Computed values

Formula & Space group & System & Functional & Remark & Result & expt. \\
\hline
K₄Pd₂SO₅ & Cm & - & DFT-r2SCAN & - & E_f -0.93 eV per atom & - \\
LiMn3S4F2 & P-3m1 & - & DFT-HSE06 & - & computed Eg 0.00 eV & - \\
α-rubidium azide & I4/mcm & - & DFT (LDA) & doubtful: it includes the strain energy of another functional's geometry & E_f -0.40 eV per atom & formation enthalpy -3.766 kJ/mol (298.15 K, National Bureau of Standards evaluation of thermochemical measurements) \\
Mg₂Ge₂PBiAs₂ & C2 & - & MS2 & doubtful: it includes the strain energy of another functional's geometry & E_f -0.21 eV per atom & - \\
zirconium(III) nitride (ZrN) & P6̄2m & +2.4% (0001) biaxial strain & PET-OMAD-S (machine-learned potential) & - & lowest Γ-point phonon frequency excluding acoustic modes (imaginary reported as negative) 148.5 cm^-1 & - \\
RbAu₃Ge & R3m & - & DFT-HSE06 & - & highest zone-center phonon frequency of the computed cell 205.4 cm^-1 & - \\
RbYTe2 & R3m & on the lattice of CsYTe2 & optB88-vdW & - & computed Eg 1.44 eV & - \\
IrPdHf₂ & Fm3̄m & - & DFT (LDA) & - & density of electronic states g(E) within roughly 0.2 eV on either side of the Fermi level 0.795 states/eV per atom; average vF 4.813 10⁵ m/s & - \\